Computed values

compound & symmetry & case & method & remark & result & measured \\
\hline
Zr2SnPtSe8 & - & sheet, -0.8% uniaxial strain along the shortest lattice vector & DFT (PBE) & - & IP 5.34 eV & - \\
SnSb2Te4 & - & sheet, +3% uniaxial strain in its plane, at right angles to a shortest lattice vector & DFT (PBEsol) & - & CBM depth below vacuum 4.52 eV & - \\
trigonal InGaPAs & P3m1, No. 156 & - & GW (G0W0@PBE) & - & computed direct gap Eg,dir 0.815 eV & - \\
monoclinic In2GaAlO6 & Cm, No. 8 & [100], [010] shear strain component = +4.5% & DFT (PBEsol) & - & hole conductivity effective mass (directional harmonic mean) 2.696 mₑ; E_strain 3.367 meV per atom; shearing stress (τ) 2.130 GPa & - \\
MnS2 & Pa-3 & - & DFT (PBEsol) & - & formation energy per atom -0.62 eV per atom & MnS2 (hauerite, Pa-3): formation enthalpy -223.8 kJ/mol (298 K) \\
monoclinic La2Y3LuO9 & Cm, No. 8 & -3% biaxial strain parallel to (100) & DFT (PBE) & doubtful & hole conductivity effective mass (directional harmonic mean) 4.033 mₑ & - \\
monoclinic silica & C2/c, No. 15 & -3% [001] uniaxial strain & BKS (force field) & - & cell volume per atom 12.9 Å³/atom & unstrained SiO2 (C2/c): volume 17.22 Å³/atom (diffraction) \\
rhombohedral ordered Si0.5Sn0.5 & R3m, No. 160 & -0.75% [11-20] uniaxial strain & MACE-MPA-0 (machine-learned potential) & - & cell volume per atom 27.4 Å³/atom & - \\
hexagonal ordered AlSe0.25S0.75 & P-6m2, No. 187 & - & RPBE+D3 & - & formation energy per atom -0.87 eV per atom & - \\
In2GaSb3 & Imm2 & +1.2% uniaxial strain along [100] & hybrid DFT (HSE06) & - & computed bandgap 0.40 eV & - \\
trigonal Ge5C3 & P3m1, No. 156 & - & PBE+SOC & - & DOS within ~0.2 eV of EF 0.265 states/eV per atom & - \\
FePtNi & P3m1 & +2% biaxial strain in the (0001) plane & DFT (PBEsol) & - & DOS within ~0.2 eV of EF 0.910 states/eV per atom; average electron speed at the Fermi level 3.795 10⁵ m/s; degree of spin polarisation around EF -59.85 %; largest atomic spin magnetic moment 2.847 Bohr magnetons; E_strain 12.94 meV per atom; avg. in-plane stress (+ = tension) 8.313 GPa & - \\